First-principles data

r²SCAN run on orthorhombic Ca₂₆CrF₅₄ (space group Immm, No. 71) finished: formation enthalpy = -4.19 eV atom⁻¹
r²SCAN run on D024 HfPt₃ (space group P6₃/mmc, No. 194) finished: compression modulus = 251 GPa
a Pourbaix diagram (r2SCAN, with tabulated energies of ions and oxides) run on tetragonal strontium hafnate, pH: 7 finished: energy above the Pourbaix hull at pH = 7 and E = 1.23 V = 0.23 eV atom⁻¹, atomic fraction lost to dissolution or gas evolution at pH 7 and 1.23 V (excluding O and H) = 50 %, volume ratio of oxygen-containing solid products to the parent phase at pH 7 and 1.23 V = 0.5
r²SCAN run on orthorhombic LiAlTiO₄ (space group Imma, No. 74) finished: ρ_calc = 3.55 g/cm^3, energy above the lowest-energy combination of other phases = 40 meV per atom, E_coh = 6.12 eV atom⁻¹
r²SCAN run on MnTh4O4Se5 (space group C2/m), (001) surface finished: r2SCAN energy change on adsorption of H₂ without dissociation = -0.22 eV
revTPSS run on trigonal La₂Ga₆Al (space group P3̄m1, No. 164) finished: ρ_calc = 6.67 g/cm^3, DOS at EF = 0.30 per eV per atom
r²SCAN run on monoclinic Y₄Pt₃Si (space group P2₁/m, No. 11) finished: volume per atom = 22.3 Å3/atom
r²SCAN run on tetragonal Pd₅Cd₂Tl (space group I4/mmm, No. 139), cobalt interstitial (remark: with the framework broken) finished: binding energy of a single interstitial Co atom = -3.07 eV
r²SCAN run on Ta4Co3 (space group P6/mmm), no spin finished: ρ_calc = 14.86 g/cm^3, E_coh = 6.66 eV atom⁻¹, DOS at EF = 0.844 per eV per atom
r2SCAN+rVV10 run on BiScTe3 (space group Pnma) finished: calculated Eg = 0.94 eV
r2SCAN+rVV10 run on trigonal TiNi₃Al₂ (space group P3̄m1, No. 164) finished: shear modulus G = 80 GPa, Young's modulus of elasticity = 210 GPa
HSE06 run on orthorhombic Cd₂SiO₄ (cadmium orthosilicate) (space group Fddd, No. 70) finished: calculated Eg = 3.25 eV